DFT-LDA gives MoCrS4 (space group P-6m2) (-1.2% biaxial strain in the (0001) plane) a volume of 16 Å³ per atom. DFT-LDA predicts that monoclinic CeCu3GaAl (space group P2/m) (+1.2% biaxial strain in the (010) plane) has a volume of 16 Å³ per atom. MACE-MPA-0 (machine-learned potential) gives tetragonal V2O2Te (space group I41md) (at 15 GPa) a volume of 14 Å³ per atom. DFT (PBE) gives hexagonal TmDyFe8C2 (space group P6/mmm) a lattice constant a of 5.044 Å and a lattice constant c of 6.762 Å. PET-OMAD-S+D3(BJ) (machine-learned potential) gives tsumoite (BiTe) a volume of 32 Å³ per atom. Experimentally, BiTe (P-3m1) has a volume of 33.89 Å³/atom (diffraction). MACE-MPA-0 (machine-learned potential) predicts that Pt2PdNiSi4 (space group Pm) has a bulk modulus of 171 GPa. DFT (PBEsol) gives cubic ordered Al0.25Ga0.75P (space group P-43m) (+1.2% biaxial strain in the (001) plane) a volume of 20 Å³ per atom. PET-OMAD-S (machine-learned potential) gives tetragonal Sc2GaN3 (space group I4/mmm) a formation energy of -1.4 eV per atom.